TaW2Cu in Fm-3m, No. 225 by EAM (force field) → incompressibility 228 GPa
Sr2LaWO6 in C2/m, No. 12, +0.5% (001) biaxial strain by r²SCAN → d_max from W to its first coordination shell 1.980 Å, strain along the (001) plane normal -0.527 %
B7N5P2 in R3m, No. 160 by BEEF-vdW → D(E) averaged from about 0.4 eV below to about 0.4 eV above EF 0.050 states/eV per atom
NbPt2Al in Fm-3m, No. 225 by BLYP → average volume per atom 17.0 Å³ per atom
Zr6RuS in P-1, No. 2 by r²SCAN → average volume per atom 21.1 Å³ per atom
Zr2MnIr2NiAl2 in Fmm2, No. 42 by MACE-MPA-0 (machine-learned potential) → lowest optical-branch frequency at the BZ center (negative for an imaginary mode) 44.43 cm⁻¹
C5H6N2O5 in P-1, No. 2 by HSE06+D3 → calculated band-gap energy 3.73 eV
MgCdTe2 in R3m, No. 160 by PET-OMat-S (machine-learned potential) → average volume per atom 35.4 Å³ per atom
WMo2S2Te4 in P3m1, -1% uniaxial strain along [11-20] by rev-vdW-DF2 → average volume per atom 23.2 Å³ per atom
ZnAuSb in P63mc, +3% biaxial strain in the (0001) plane by LDA → D(E) averaged from about 0.2 eV below to about 0.2 eV above EF 0.320 states/eV per atom
Lu3ZnN in P4/mmm by SevenNet-0 (machine-learned potential) → lowest optical-branch frequency at the BZ center (negative for an imaginary mode) 51.84 cm⁻¹
SrAg2SnS3Se in P1, No. 1 by PET-OMat-S (machine-learned potential) → average volume per atom 25.6 Å³ per atom
C52H62Si2 in P-1, No. 2 by MACE-MPA-0+D3(BJ) (machine-learned potential) → average volume per atom 9.8 Å³ per atom [measured: volume 9.86 Å³/atom (296 K, diffraction)]
Hg3Zn2S5 in I-4m2, +0.5% uniaxial strain along [001] by r²SCAN → directionally averaged hole effective mass (harmonic mean) 0.199 m_e, strain energy Es 0.058 meV atom⁻¹, longitudinal stress in uniaxial tension (+) or compression (−) 0.189 GPa
CsKUBr6 in F-43m, No. 216, +1% (111) biaxial strain by PBEsol (remark: doubtful) → D(E) averaged from about 0.2 eV below to about 0.2 eV above EF 1.110 states/eV per atom, spin polarisation of the electronic states near the Fermi level 100 %
SrCaMg4O6 in C2/m, No. 12, under biaxial strain of +1.5% in the (001) plane, other dimensions fixed by r²SCAN → strain energy Es 4.923 meV atom⁻¹, average in-plane stress (tensile positive) 4.657 GPa